Computed values

DFT (PBEsol) run on vacancy-ordered double perovskite cesium tellurium bromide finished: Poisson's ratio (Hill average) = 0.265, longitudinal speed of sound in a polycrystal = 2.118 km/s, transverse speed of sound in a polycrystal = 1.197 km/s, elastic Debye temperature = 120.4 K
AM05 run on RbCaSbBr6 [P312] finished: volume = 39.7 Å³ per atom
BLYP run on ScInS3 [P2/m] (remark: doubtful: it includes the strain energy of another functional's geometry) finished: formation energy = -1.16 eV per atom
PBEsol+DMFT run on CoNiAgSb4 [C2/m] finished: largest lasting moment of a d shell in the paramagnet = 0.204 μB, largest instantaneous moment of a d shell = 1.367 μB, mass enhancement of the quasiparticles = 1.220
r2SCAN meta-GGA run on Cs2TlAlCl6 [Fm-3m], -1.5% biaxial strain in the (111) plane finished: volume = 30.8 Å³ per atom
CAM-B3LYP run on Ag2BiGaS4 [I-42m], lattice fixed to that of Ag2InGaS4 finished: calculated band gap = 3.76 eV
DD-r2SCANH run on ordered Hg0.25Zn0.75Se [I-42m] finished: calculated band gap = 1.73 eV
MACE-MPA-0 (machine-learned potential) run on AgBC4N4 (silver tetracyanoborate) [P-43m], +1.6% uniaxial strain parallel to [001] finished: volume = 18.6 Å³ per atom
DFT-LDA run on MgTiHgGa [Pmmm] finished: density of states within about 0.2 eV of the Fermi level = 0.446 states/eV per atom, mean Fermi velocity = 4.361 10⁵ m/s
SG4 run on K2AuCuSe2 [C2/m] finished: transverse speed of sound in a polycrystal = 1.238 km/s, elastic Debye temperature = 130.9 K
HSE06 hybrid DFT run on BiTaO4 (bismuth tantalate) [I41/amd] finished: calculated smallest direct gap = 4.552 eV, median energy of the optical transitions = 8.697 eV [experiment: BiTaO4 (P-1): band gap = 3.06 eV (powder, UV-vis diffuse reflectance)]
SCAN run on CoPd [R-3m], at 9 GPa finished: net magnetic moment = 1.12 μB per atom [experiment: CoPd (alloy, Fm-3m) at ambient pressure: saturation moment per atom = 1.165 μB (magnetic induction)]
HSE06 hybrid DFT run on Pt2Sn [P63/mmc] finished: formation energy = -0.49 eV per atom
r2SCAN meta-GGA run on ZrMnO4 [P21/c], at 3 GPa finished: net magnetic moment = 0.00 μB per atom
r2SCAN meta-GGA run on La4AlSiNO8 [P21/c] finished: elastic Debye temperature = 428.1 K
DFT (PBEsol) run on MgCdSe2 [P-4m2] finished: volume = 27.2 Å³ per atom
DFT (PBEsol) run on sinoite (disilicon dinitride oxide), [100], [010] shear strain component = +3.6% finished: calculated band gap = 4.91 eV
AM05 run on Na2TlFeO4 [P2/m] finished: net magnetic moment = 0.00 μB per atom
LAK run on In2B3N5 [I-4m2] finished: mean electron effective mass = 0.25 electron masses
BEEF-vdW run on HfTaV2C4 [C2/m], +4.5% uniaxial strain along [100] finished: calculated band gap = 0.00 eV
HSE06 hybrid DFT run on RbBrCl2 [R-3m], +2% (0001) biaxial strain finished: mean electron effective mass = 0.94 electron masses
r2SCAN meta-GGA run on AgCuAl2S4 [I-42m] finished: volume = 19.6 Å³ per atom
rev-vdW-DF2 run on CO2 (carbon dioxide) [Pnma], at 2 GPa finished: volume = 12.4 Å³ per atom [experiment: CO2 (Pa-3) at ambient pressure: volume = 14.82 Å³/atom (150 K, diffraction)]
HSE06 hybrid DFT run on ordered TlBr0.8I0.2 [C2/m] finished: calculated smallest direct gap = 2.848 eV